Calculated properties

Ga$_2$AlP$_2$As in I-4m2, #119 (-0.75% biaxial strain in the (001) plane) was studied in DFT-PBEsol, where its theoretical bandgap energy equals 1.26 eV. LaMg$_2$Zn$_2$ in I4/mmm, #139 was studied in HISS, where its theoretical bandgap energy equals 0.00 eV. TaNiCu2 in P4mm was studied in HISS, where its theoretical bandgap energy equals 0.00 eV. Within DFT-HSE06, ordered RbCl$_{0.5}$Br$_{0.5}$ in P4/mmm, #123 (on the lattice of Cs2ClBr) is found to have a theoretical bandgap energy of 5.28 eV. InGa$_2$ in Fd-3m, #227 (on the lattice of MgGa2) was studied in DFT-HSE06, where its theoretical bandgap energy equals 0.00 eV. B$_3$P$_2$Sb in Imm2, #44 (+3.6% uniaxial strain along [100]) was studied in DFT-PBEsol, where its theoretical bandgap energy equals 0.44 eV. TiZr4 in I4/m was studied in rev-vdW-DF2, where its theoretical bandgap energy equals 0.00 eV. SrLa$_2$S$_2$F$_4$ in I4/mmm, #139 (-0.5% biaxial strain in the (001) plane) was studied in HISS+SOC, where its theoretical bandgap energy equals 3.03 eV. Within evGW0@r2SCAN, Cs$_2$SnBrCl$_3$I$_2$ in Fmm2, #42 is found to have a theoretical bandgap energy of 3.95 eV. Within HLE16, LiMg$_2$NTe in P4/mmm, #123 is found to have a theoretical bandgap energy of 1.23 eV. In the lab, Ga2AlN3 (alloy, P63mc) shows a band gap of 4.09 eV (film, photoluminescence peak). Within AM05, Ga$_2$AlN$_3$ in P6$_3$mc, #186 is found to have a theoretical bandgap energy of 2.58 eV. Within DFT-r2SCAN, Nb3Ru in Immm is found to have a theoretical bandgap energy of 0.00 eV.